Compound	Symmetry	Case	Method	Remark	Result	measured
tetragonal WSi2	I4/mmm	-	LDA	-	incompressibility 240 GPa	bulk modulus = 222 GPa
hexagonal CdMg3	P63/mmc	-	AM05	-	E_form -0.08 eV per atom	formation enthalpy = -22.6 kJ/mol for CdMg3 (298 K)
orthorhombic FeYO3	-	-	r2SCAN+D4	without LO-TO splitting	highest-frequency Γ mode without LO–TO splitting 630 cm-1	-
B2 RuAl	Pm-3m	-	r2SCAN0	-	unit-cell edge length a 2.959 Å	a = 2.992 Å (quoted from Fleischer et al.)
cubic ZrB12	Fm-3m	-	r2SCAN+D3	-	E_form -0.24 eV per atom	-
orthorhombic MnNaF3	Pnma	-	r2SCAN0	-	computed band-gap energy 6.27 eV	-
antifluorite Rb2S	Fm-3m	-	revTPSS	-	E_form -1.07 eV per atom	formation enthalpy = -362 kJ/mol (298 K, thermochemical tables)
inyoite (CaB3O3(OH)5·4H2O)	-	-	HSE06+D3	-	computed band-gap energy 6.97 eV	-
orthorhombic ZnErCsTe3	Cmcm	on the r2SCAN+rVV10 structure	HISS	4f levels left out	computed smallest valence-to-conduction band separation at the same k-point 2.37 eV	band gap = 2.12 eV (orthorhombic, approximate)
tetragonal NH6AsO4	I-42d	-	r2SCAN+D4	-	computed band-gap energy 5.12 eV	-
CsCl-type CsI	Pm-3m	-	rVV10	without LO-TO splitting	highest-frequency Γ mode without LO–TO splitting 65 cm-1	highest zone-centre phonon = 63.7 cm⁻¹ (give or take 1.7)
antiferroelectric orthorhombic HfPbO3	-	-	r2SCAN, corrected for spin-orbit coupling	-	E_form -2.69 eV per atom	-
α-Cr	-	-	AM05	-	unit-cell edge length a 2.811 Å	a = 2.885 Å (annealed, X-ray diffraction)
1T-SnSe2	-	-	r2SCAN0	-	unit-cell edge length a 3.810 Å; c lattice constant 6.567 Å	a = 3.811 Å (CdI2 type (C6))
o-Fe7C3	Pnma	-	OFR2	-	spin moment per Fe atom 2.00 μ_B	-
tetragonal Au2Lu	I4/mmm	-	PBE+D3	-	mean atomic volume 19.5 Å3/atom	-